CuAu-ordered Ga2SbAs was studied in DFT-HSE06, where its calculated band gap equals 0.48 eV. Experiment gives GaAs0.5Sb0.5 (alloy, F-43m) a band gap of 0.81 eV. A sheet of C2As2Te was studied in DFT-PBEsol, where its calculated band gap equals 0.00 eV. Within PBE+D3(BJ), In3GaSe4 (P2_1/m, no. 11) is found to have a calculated band gap of 0.39 eV. CdPbSTe (11-20) (R3m, no. 160) (thickness t = 4.2 Å) was studied in HSE06@PBE, where its calculated band gap equals 2.38 eV. Within DFT-HSE06, YAgF4 (R-3m, no. 166) is found to have a calculated band gap of 4.41 eV. Within LAK, GaAlAsSb (11-20) (P3m1, no. 156) (thickness t = 8.3 Å) is found to have a calculated band gap of 1.36 eV. A (010)-oriented slab of TaNbN2 (thickness t ≈ 12 Å (ordered-cell indices), C substitution at the outermost N sites) was studied in DFT (LDA), where its calculated band gap equals 0.00 eV. An isolated sheet of In4Te2SeS (Cm, no. 8) (2L) was studied in DFT-HSE06, where its calculated band gap equals 1.41 eV. Within DFT-r2SCAN, SnSeTe (11-20) (P3m1, no. 156) (thickness t = 6.2 Å) is found to have a calculated band gap of 0.00 eV. Within HSE06@PBE, ZB gallium(III) arsenide (1 1 0) (thickness t = 10.1 Å) is found to have a calculated band gap of 1.31 eV. When bulk GaAs (zincblende, F-43m) is measured, the band gap is 1.43 eV. The (001) surface of monoclinic ZrO2 (P21/c) (7.8 Å film) was studied in HSE06@PBE, where its calculated band gap equals 5.80 eV. As measured, bulk ZrO2 (P21/c) has a band gap of 5.5 eV. Within HSE06@PBE, Cs3P2Br4Cl5 (P1) is found to have a calculated band gap of 2.65 eV. Within optB88-vdW, an isolated sheet of IrAsI (P3m1, no. 156) (3L) is found to have a calculated band gap of 0.00 eV. orthorhombic GeS (Pnma) was studied in DFT-r2SCAN, where its calculated band gap equals 1.26 eV. Measurements on it find a band gap of 1.6 eV. Al6AsP5 (P31m, no. 157) was studied in DFT-HSE06, where its calculated band gap equals 2.62 eV. Within HSE06@PBE, HfPtSi (1 1 0) (F-43m, no. 216) (thickness t = 10.8 Å) (remark: doubtful: the step to a band edge, which was taken from another method's bands, may not hold here) is found to have a calculated band gap of 0.37 eV. Within HSEsol, a (010)-oriented slab of SnSiO4 (~10 Å thick ({110} of the parent tetragonal lattice)) is found to have a calculated band gap of 2.68 eV. Within HSE03, niobium monoarsenide (1 0 0) (I4_1md, no. 109) (thickness t = 6.9 Å) (remark: doubtful: the step to a band edge, which was taken from another method's bands, may not hold here) is found to have a calculated band gap of 0.00 eV. In the lab, bulk NbAs (I41md) shows a band gap of 0 eV (metallic, no gap). Within optB88-vdW, an isolated sheet of NbSnS4 (P2/m, no. 10) (2L) is found to have a calculated band gap of 0.00 eV. AlInN2 (Pmc2_1, no. 26) was studied in HSE06@PBE, where its calculated band gap equals 2.47 eV. Measurements on Al0.5In0.5N (alloy, wurtzite, P63mc) find an optical gap of 2.56 eV (film, sputtered on sapphire, degenerate n-type 10^20-10^21 cm-3, Burstein-Moss shifted). Within DFT-HSE06, an isolated sheet of In2Sb2TeSe5 is found to have a calculated band gap of 1.13 eV. MoVS4 (Pmma) was studied in optB88-vdW, where its calculated band gap equals 0.00 eV. Cd2AsCl (P3m1, no. 156) was studied in DFT-PBE, where its calculated band gap equals 0.00 eV. Within DFT (LDA), ruthenium diboride (Pmmn, no. 59) is found to have a calculated band gap of 0.00 eV. As measured, it has a band gap of 0 eV (orthorhombic layered, puckered boron honeycomb, metallic, no gap).